First-principles data

Calculations on monoclinic Sr$_{3}$Au$_{2}$Si$_{4}$ (space group No. 12) with r2SCAN meta-GGA yield a volume per atom of 24 A^3/atom.
Calculations on tetragonal BaCu$_{4}$O$_{4}$ (space group No. 125) with r2SCAN meta-GGA yield a volume per atom of 15 A^3/atom.
Calculations on Tl3Tb2YTe6 (space group C2/m) with r2SCAN+rVV10 yield a volume per atom of 34 A^3/atom.
With r2SCAN meta-GGA, we obtain for trigonal Rb$_{3}$NdV$_{2}$O$_{8}$ (space group No. 164) a volume per atom of 18 A^3/atom.
Calculations on rhombohedral NaBi$_{2}$RhO$_{6}$ (space group No. 146) with r2SCAN meta-GGA yield a volume per atom of 14 A^3/atom.
With r2SCAN meta-GGA, we obtain for Ba6(Te2O6)(TeO3)2Cl4 (space group C2/m) a volume per atom of 22 A^3/atom.
Calculations on tetragonal Sr$_{4}$CuRu$_{3}$O$_{12}$ (space group No. 139) with r2SCAN+U yield a volume per atom of 12 A^3/atom.
With r2SCAN meta-GGA, we obtain for monoclinic PbCu$_{2}$(TeO$_{3}$)$_{2}$Cl$_{2}$ (space group No. 4) a volume per atom of 17 A^3/atom.
Calculations on monoclinic C$_{7}$H$_{6}$CuN$_{5}$ (space group No. 4) with r2SCAN+rVV10 yield a volume per atom of 10 A^3/atom. Experiment gives C7H6CuN5 (P21) a volume of 10.72 Å³/atom (296 K, diffraction).
With r2SCAN meta-GGA, we obtain for orthorhombic ordered V$_{3}$Ga$_{0.5}$Al$_{0.5}$ (space group No. 38) a volume per atom of 14 A^3/atom.
With r2SCAN meta-GGA, we obtain for tetragonal Zr$_{3}$VPd$_{12}$ (space group No. 123) a volume per atom of 16 A^3/atom.
Calculations on TlCu2(SeO3)2 (space group P-1) with r2SCAN meta-GGA yield a volume per atom of 18 A^3/atom.
Calculations on tetragonal ordered Hf$_{0.5}$Ti$_{0.5}$C (space group No. 123) with r2SCAN meta-GGA yield a volume per atom of 11 A^3/atom.
With r2SCAN+U, we obtain for trigonal FeRhF$_{6}$ (space group No. 163) a volume per atom of 12 A^3/atom.
Calculations on tetragonal VFe$_{4}$Ir$_{15}$ (space group No. 123) with r2SCAN meta-GGA yield a volume per atom of 14 A^3/atom.
With r2SCAN+rVV10, we obtain for PbBAsS4 (space group P21) a volume per atom of 23 A^3/atom.
Calculations on triclinic Mg$_{2}$CrWO$_{6}$ (space group No. 1) with r2SCAN+U yield a volume per atom of 10 A^3/atom.
With r2SCAN meta-GGA, we obtain for triclinic VPd$_{5}$Pt$_{5}$ (space group No. 1) a volume per atom of 15 A^3/atom.
Calculations on BaAu2Ga6 (space group P4/mmm) with r2SCAN meta-GGA yield a volume per atom of 21 A^3/atom.
With r2SCAN meta-GGA, we obtain for orthorhombic TaV$_{6}$Al (space group No. 38) a volume per atom of 14 A^3/atom.
With r2SCAN meta-GGA, we obtain for orthorhombic HfMnSb (space group No. 62) a volume per atom of 19 A^3/atom.
With r2SCAN meta-GGA, we obtain for orthorhombic Au$_{2}$In (space group No. 36) a volume per atom of 20 A^3/atom.
With r2SCAN meta-GGA, we obtain for AgBi2NpO8 (space group P-1) a volume per atom of 15 A^3/atom.
With r2SCAN meta-GGA, we obtain for RbAcCuO3 (space group C2/m) a volume per atom of 17 A^3/atom.